formula, space group, experimental value, theory, result
FrWCl6, C2/c, -, HSE06, calculated Eg (direct) 1.33 eV
ilmenite-type sodium niobate, R-3, "NaNbO3 (Pbcm): smallest direct gap = 4.45 eV (295 K, spectroscopic ellipsometry), band gap = 3.4 eV (approximate typical value)", HSE06, calculated Eg (direct) 5.66 eV; calculated band gap in the presence of spin-orbit coupling 5.66 eV
CsNiRhBr6, P312, -, r2SCAN+U+rVV10, calculated Eg (direct) 2.02 eV
monoclinic Na3CrH7, Cm, -, r2SCAN, calculated Eg (direct) 2.96 eV
orthorhombic RbAgNpTe3, Cmcm, -, HSE06, calculated Eg (direct) 1.42 eV
Mn4O7, P-1, -, r2SCAN+U, calculated Eg (direct) 0.16 eV
orthorhombic Na2LiInP2, Ibam, -, HSE06, calculated Eg (direct) 1.81 eV; calculated band gap in the presence of spin-orbit coupling 1.79 eV
monoclinic BaYb6Si7O24, P21/m, -, r2SCAN, calculated Eg (direct) 0.90 eV; calculated band gap in the presence of spin-orbit coupling 0.72 eV